HSE06 hybrid DFT gives ordered In₀.₂₅Al₀.₇₅As₀.₂₅Sb₀.₇₅ (Cm) (+3% biaxial (001) strain at constant perpendicular cell length) a theoretical minimum direct band gap of 0.742 eV, a strain energy of 20.23 meV per atom and a mean biaxial stress (tension positive) of 3.509 GPa.
HSE06 hybrid DFT gives herzenbergite (SnS) (-2.4% (010) biaxial strain) a theoretical minimum direct band gap of 1.525 eV. In experiments on unstrained SnS (orthorhombic, Pnma), the smallest direct gap is 1.3 eV (bulk).
vdW-DF-cx gives ScYO₄ (Cm) a theoretical minimum direct band gap of 3.541 eV.
HSE06 hybrid DFT predicts that I-Cu₂WS₄ has a theoretical minimum direct band gap of 2.685 eV.
DFT (PBEsol) predicts that CsNaOsO4 (I-4) (-1% biaxial strain in the (100) plane) has a theoretical minimum direct band gap of 1.299 eV.
GW (G₀W₀@HSE06) gives ScAsO₄ (I4₁/a) a theoretical minimum direct band gap of 7.171 eV.
HSE06 hybrid DFT gives ordered LaBr₂I₀.₅Cl₀.₅ (Amm2) a theoretical minimum direct band gap of 3.428 eV.
HSEsol predicts that CdAlSiN₃ (P2₁) (+1.5% (100) biaxial strain) has a theoretical minimum direct band gap of 4.078 eV, a strain energy of 6.178 meV per atom and a mean biaxial stress (tension positive) of 5.899 GPa.
HSE06 hybrid DFT gives ordered Sn₀.₂₅Ge₀.₇₅S₀.₂₅Te₀.₇₅ (Pm) a theoretical minimum direct band gap of 0.333 eV and a directionally averaged hole effective mass (harmonic mean) of 0.099 m₀.
PBEsol0 predicts that InAl₂As₂P (P3m1) has a theoretical minimum direct band gap of 2.353 eV.
DD-RSH-CAM predicts that Al2GaN3 (R3) has a theoretical minimum direct band gap of 5.504 eV. In the lab, Al2GaN3 (alloy, P63mc) shows a band gap of 4.87 eV (film, optical transmittance and reflectance).
HSE06 hybrid DFT gives β′-MoO3 (P21/c) (+6.75% shear strain between [010] and [001]) a theoretical minimum direct band gap of 2.899 eV. Experiment gives MoO3 (orthorhombic alpha-MoO3, Pnma) a smallest direct gap of 3.2 eV (nanostructure, diffuse reflectance spectroscopy).
HSE06 hybrid DFT predicts that Ruddlesden–Popper antiperovskite Li₇O₂Br₃ has a theoretical minimum direct band gap of 6.234 eV.
evGW0@r2SCAN predicts that MgCd₂WO₆ (R3) (applied [0001]–[112̄0] shear of +1.5%) has a theoretical minimum direct band gap of 4.076 eV.
evGW0@r2SCAN predicts that ScTaO₄ (I4₁md) (at the lattice parameters of IrTaO₄) has a theoretical minimum direct band gap of 5.554 eV.
WC predicts that AlBP2 (P-4m2) (+0.5% biaxial strain in the (001) plane) has a theoretical minimum direct band gap of 0.675 eV.